formula & symmetry & case & functional & remark & formation enthalpy [eV atom⁻¹] & measured \\
\hline
zinc orthostannate (Zn2SnO4) & Pbam & - & DFT (PBE) & - & -1.49 & - \\
TaCo2Ni & Pmm2 & - & DFT (PBEsol) & doubtful: it includes the strain energy of another functional's geometry & -0.08 & - \\
Mn6AlBSb & P-6 & - & DFT (PBE) & - & -0.02 & - \\
Sc2GaAlO6 & P-6m2 & - & DFT-LDA & doubtful: it includes the strain energy of another functional's geometry & -3.51 & - \\
ordered Ta0.8Nb0.2C & I4/mmm & - & PET-OMat-S (machine-learned potential) & - & -0.62 & - \\
MgZnO2 & Cm & Cm order with 56% unlike pairs & RPBE & - & -1.98 & - \\
AgAuCd2Sb2 & R3m & - & PET-OMat-S (machine-learned potential) & doubtful: it relaxed to a cell whose proportions differ from the given one's by over 8% & -0.01 & - \\
Cd3InAlO6 & R3m & - & r2SCAN meta-GGA & doubtful: it includes the strain energy of another functional's geometry & -1.77 & - \\
WReTe4 & - & ultrathin sheet & DFT (PBEsol) & - & 0.04 & - \\
HfNb2CN2 & P3m1 & - & DFT (PBE) & doubtful: it includes the strain energy of another functional's geometry & -1.12 & - \\
Sn3PtS8 & R-3m & - & vdW-DF & - & -0.48 & - \\
SrPd2As2 & P4/nmm & - & optB88-vdW & - & -0.78 & - \\
InAu2N & P4/mmm & - & MACE-MPA-0 (machine-learned potential) & - & 0.68 & - \\
Zn8SSe4Te3 & P3m1 & - & DFT (PBE) & - & -0.59 & - \\
AgBiOTe & P4/nmm & - & revTPSS & doubtful: it includes the strain energy of another functional's geometry & -0.63 & - \\
Mg2VO4 & Fd-3m & spins ferromagnetic & LAK & doubtful: it includes the strain energy of another functional's geometry & -2.89 & - \\
OsPt2 & Immm & - & DFT (PBE) & - & 0.15 & - \\
ordered In1.5Ga0.5O3 & R3 & - & revPBE & doubtful: it includes the strain energy of another functional's geometry & -1.44 & - \\
Y3TaO7 & C2221 & - & r2SCAN meta-GGA & doubtful: it includes the strain energy of another functional's geometry & -3.73 & - \\
ThCo5 & P6/mmm & - & DFT (PBEsol) & - & -0.13 & formation enthalpy = -102 kJ/mol (high-temperature direct synthesis calorimetry) \\
ZrTi2Ni9 & R-3m & - & DFT (PBE) & - & -0.46 & - \\
Ni3Sn2Sb2 & Cm & - & DFT-LDA & - & -0.27 & - \\
LiReO4 & Fd-3m & - & DFT (PBEsol) & - & -1.89 & LiReO4 (phase not stated): formation enthalpy = -253.4 kcal/mol, or -1.831 eV/atom (298 K) \\
SrHfP2 & R-3m & - & DFT-LDA & - & -1.27 & - \\